formula, space group, system, method, remark, result, observed
AlGa2As3, "I-4m2, No. 119", "neutral antisite As on the Ga sublattice, 30-atom cell", PBE0@PBE, -, calculated max. energy gap near EF 1.438 eV; calculated energy gap between occupied and unoccupied states 1.438 eV, -
GeCu2O4, "Fddd, No. 70", -, HSE06, -, calculated max. energy gap near EF 3.208 eV; calculated energy gap between occupied and unoccupied states 3.208 eV; largest local spin magnetic moment μ_spin 0.763 μ_B, "GeCu2O4 (I41/amd): ordered moment = 0.89 μB (for Cu, roughly, at 2 K, by neutron diffraction, on a powder)"
magnesium boronitride (Mg3BN3), "P4/mmm, No. 123", "Hg-for-B substitution, 1 in 8", HSE06, "doubtful: a hybrid seldom loses a moment, so this one has probably kept a false state from its start", calculated max. energy gap near EF 1.917 eV; calculated energy gap between occupied and unoccupied states 0.000 eV; net spin magnetization integrated over the cell 0.000 μ_B; largest local spin magnetic moment μ_spin 0.000 μ_B, -
ordered AlP0.8Sb0.2, "I-4, No. 82", "neutral antisite Al on the Sb sublattice, 40-atom cell", PBEsol+SOC, doubtful, calculated max. energy gap near EF 0.385 eV, -
AgLaSrSSe2, "Cmcm, No. 63", "As-for-Se substitution, 1 in 12", B3PW91, doubtful, calculated max. energy gap near EF 1.567 eV; net spin magnetization integrated over the cell 1 μ_B; largest local spin magnetic moment μ_spin 0.284 μ_B, -
Zn2HgCd3Se6, "Cm, No. 8", "neutral vacancy on the Se sublattice (next to 2 Cd and 2 Zn), 36-atom cell", HSE06, -, calculated max. energy gap near EF 1.511 eV; calculated energy gap between occupied and unoccupied states 1.511 eV, -
CdGaSbSe, R3m, "Ag substituting for Cd, 25% Ag", HSE06, -, calculated max. energy gap near EF 0.785 eV; calculated energy gap between occupied and unoccupied states 0.000 eV, -
Tl2YAcSe4, "P2/m, No. 10", -, rVV10, -, calculated max. energy gap near EF 1.357 eV; calculated energy gap between occupied and unoccupied states 1.357 eV, -